1. CrPt4Cu3 (No. 12), Au at the Cu position (next to 4 Cr and 8 Pt), sublattice concentration 1/12: HSE06 (remark: doubtful: it includes the strain energy of another functional's geometry) substitution energy E_sub 0.61 eV
2. La2Ni2Sn (No. 127): r2SCAN average volume per atom 22.4 Å^3/atom
3. TiNiGe (No. 129), neutral Ni vacancy, calculated in a cell of 24 atoms: PBEsol electronic DOS in a window of about ±0.4 eV centered on the Fermi energy 0.591 states/eV per atom
4. ordered Sn0.5Ge0.5 (No. 160), neutral Ge self-interstitial, Sn-rich case, periodic cell with 32 atoms: r2SCAN formation energy E_f 2.83 eV
5. HfNiRu5Zn (Amm2): MACE-MPA-0 (machine-learned potential) average volume per atom 14.5 Å^3/atom
6. FeAs4 (No. 12), (001)-oriented surface, 9.3 Å thick layer: MACE-MPA-0 (machine-learned potential) surface energy γ 0.93 J/m²
7. Zn5S2SeTe2 (R3m): PBEsol K0 61 GPa
8. TiIr5 (No. 65), (010)-oriented surface, 11.6 Å thick layer: HSE06 calculated energy band gap 0.00 eV
9. BaSr2O3 (Immm): r2SCAN+D4 enthalpy of formation -2.92 eV/atom
10. ordered Mg0.8Zn0.2In (No. 2), (001)-oriented surface, 13.5 Å thick layer: PBEsol (remark: doubtful) electronic DOS in a window of about ±0.2 eV centered on the Fermi energy 0.419 states/eV per atom
11. copper(I) tetrathiophosphate (Cu3PS4) (No. 31), Te at the S position (site 1 of 3), sublattice concentration 1/16: r2SCAN substitution energy E_sub 1.31 eV
12. Mg2AuSn (No. 123): PBEsol Fermi velocity averaged over the Fermi surface 10.84 10⁵ m/s
13. Th3P4-type Pa3As4, Sn at the As position, sublattice concentration 1/16: HISS electronic DOS in a window of about ±0.4 eV centered on the Fermi energy 0.832 states/eV per atom
14. ScHf5C6 (C2/m): PET-OMat-S (machine-learned potential) min. optical phonon freq. at Γ (imag. as negative) 129.5 1/cm
15. SrCaSi (P-62m): PBEsol average volume per atom 29.4 Å^3/atom [expt.: SrCaSi (Pnma): volume = 30.63 Å³/atom (diffraction)]
16. ordered In0.25Al0.75Te (No. 186), As at the Te position (site 1 of 4), sublattice concentration 1/24: rVV10 (remark: doubtful: the moment doesn't fit the electron count, so bands are partly filled on this k-mesh) net spin magnetisation per cell 0.556 μ_B, max. atomic spin moment ms 0.067 μ_B